First-principles data

## GaCuNiLa (space group R3m, no. 160)
M11-L results
mean density of states in a window of roughly ±0.2 eV centred on E<sub>F</sub>: 0.725 states/eV per atom
⟨v<sub>F</sub>⟩: 3.722 10⁵ m/s

## Pd<sub>7</sub>Co (space group Fm-3m, no. 225)
r2SCAN meta-GGA results
bulk modulus B<sub>0</sub>: 182 GPa

## Al<sub>5</sub>GaN<sub>5</sub>P (space group P3m1, no. 156), +3% isotropic strain within the (0001) plane
DFT (PBEsol) results
average volume per atom: 12.2 A^3/atom

## ordered Hg<sub>0.2</sub>Zn<sub>0.8</sub>Te (space group R3m, no. 160)
r2SCAN meta-GGA results
average volume per atom: 29.9 A^3/atom

## Cu<sub>3</sub>Co<sub>2</sub>Pt (space group P-6m2, no. 187)
DFT (PBEsol) results
total magnetic moment per atom: 0.57 μB per atom

## Lu3GeS2 (space group P-3m1), on the lattice of Sc3GeS2
r2SCAN meta-GGA results
electrical resistivity at 300 K: 26.7 μΩ cm

## AgYGe (space group P6<sub>3</sub>mc, no. 186)
DFT-LDA results
formation energy from the elements: -0.72 eV per atom

## Zr2Ga (space group P63/mmc)
GAM results
softest optical mode frequency at q = 0 (negative if unstable): 94.52 cm-1

## Zn<sub>3</sub>BeTe<sub>4</sub> (space group R3m, no. 160)
r²SCAN+rVV10 results
calculated band gap E<sub>g</sub>: 2.18 eV

## baddeleyite-type TiO<sub>2</sub>, -1.5% isotropic strain within the (001) plane
HSE06 hybrid DFT results
remark: without LO-TO splitting
highest-frequency Γ mode without LO–TO splitting: 838 cm-1
lab value: unstrained TiO2 (rutile, P42/mnm): highest zone-centre phonon 826 cm⁻¹ (B2g, highest Raman-active mode)

## NiSrSi<sub>2</sub> (space group R3m, no. 160)
SevenNet-0 (machine-learned potential) results
bulk modulus B<sub>0</sub>: 70 GPa

## CdCu<sub>2</sub>GeTe<sub>4</sub> (space group I-42m, no. 121), +0.8% uniaxial strain parallel to [001]
DFT (PBEsol) results
remark: without LO-TO splitting
highest-frequency Γ mode without LO–TO splitting: 220 cm-1

## ScPtAg (space group I4mm)
DFT (PBEsol) results
mean density of states in a window of roughly ±0.2 eV centred on E<sub>F</sub>: 0.515 states/eV per atom
⟨v<sub>F</sub>⟩: 4.627 10⁵ m/s
arithmetic mean of the Voigt and Reuss shear moduli: 39.44 GPa
aggregate Young's modulus Y (VRH): 107.7 GPa
second-order elastic constant C<sub>11</sub>: 155.9 GPa
second-order elastic constant C<sub>12</sub>: 140.6 GPa

## Mg4IrCu (space group I422), at 5 GPa
vdW-DF-cx results
mean density of states in a window of roughly ±0.2 eV centred on E<sub>F</sub>: 0.218 states/eV per atom

## ZnCd<sub>2</sub>SeTe<sub>2</sub> (space group I-4m2, no. 119)
HISS results
calculated band gap E<sub>g</sub>: 1.85 eV

## ordered YSc<sub>0.5</sub>In<sub>0.5</sub>N<sub>2</sub> (space group P4mm, no. 99)
DFT-LDA results
calculated minimum direct band gap: 0.361 eV

## PbSnCaTe<sub>3</sub> (space group Imm2, no. 44)
r2SCAN meta-GGA results
formation energy from the elements: -0.88 eV per atom

## WCu2Ni (space group Pmmm)
PET-OMat-S (machine-learned potential) results
remark: without LO-TO splitting
highest-frequency Γ mode without LO–TO splitting: 239 cm-1

## ordered MgYCuAs<sub>1.5</sub>P<sub>0.5</sub> (space group Cm, no. 8)
r2SCAN meta-GGA results
average distance between P and its 7 nearest neighbours: 2.737 Å
average distance between As and its 7 nearest neighbours: 2.698 Å

## Be2SnGeAs4 (space group I-4)
PET-OMat-S (machine-learned potential) results
average volume per atom: 21.6 A^3/atom

## RbCsGeBr<sub>3</sub>Cl (space group I4mm, no. 107)
r2SCAN meta-GGA results
average volume per atom: 37.2 A^3/atom

## ordered Cs<sub>0.5</sub>Rb<sub>0.5</sub>AuH<sub>3</sub> (space group I-4m2, no. 119)
optPBE-vdW results
remark: doubtful
electron effective mass m*: 0.47 mₑ

## HgAgPTe<sub>4</sub> (space group Pc, no. 7)
HSE06 hybrid DFT results
calculated band gap E<sub>g</sub>: 1.14 eV

## B19 IrW
PET-OMat-S (machine-learned potential) results
average volume per atom: 15.2 A^3/atom
lab value: volume 14.78 Å³/atom (diffraction)